Computed values

r²SCAN0 gives Li2MoO3(TeO3) in P21/c (on the r2SCAN structure) a theoretical minimum direct energy gap of 5.32 eV.
HSEsol gives chalcopyrite CuGaS2 (remark: of the electrons alone, at long wavelengths) a refractive index of 2.55 and a refractive index anisotropy (Δn) of 0.00313. As measured, it has a refractive index of 2.67 (chalcopyrite) and a size of the birefringence of 0.0057 (ne < no).
PBEsol, at 300 K with vibrations, on the crystal relaxed again in that predicts that rutile-type CoF2 has a mean atomic volume of 11.5 Å³/atom. Experiment gives it a volume of 11.68 Å³/atom (293 K, diffraction).
revPBE predicts that hessite (Ag2Te) has an E_form of -0.07 eV per atom. When it is measured, the formation enthalpy is -37.2 kJ/mol (298 K).